Calculations on GeO2 (space group P6_3/mmc, No. 194) with GGA-PBEsol yield a volume per atom of 20.8 Å³ per atom. In the lab, GeO2 (P42/mnm) shows a volume of 9.22 Å³/atom (diffraction).
With GGA-PBE, we obtain for CoCu (space group Imma, No. 74) a density of electronic states g(E) within roughly 0.4 eV on either side of the Fermi level of 0.963 states/eV per atom, a near-E_F spin polarization of -65.83 % and a maximum atom-resolved spin moment of 1.651 μB.
Calculations on BaSiO3 (space group Amm2, No. 38) (+1% biaxial strain in the (001) plane) with rigid-ion Morse (force field) yield an energy relative to the unstrained structure of 2.077 meV per atom and a mean biaxial stress (tension positive) of 2.450 GPa.
With PET-OMAD-S (machine-learned potential), we obtain for RuCu2Al6 (space group I4/mmm) a single-crystal elastic constant C44 of 45.74 GPa.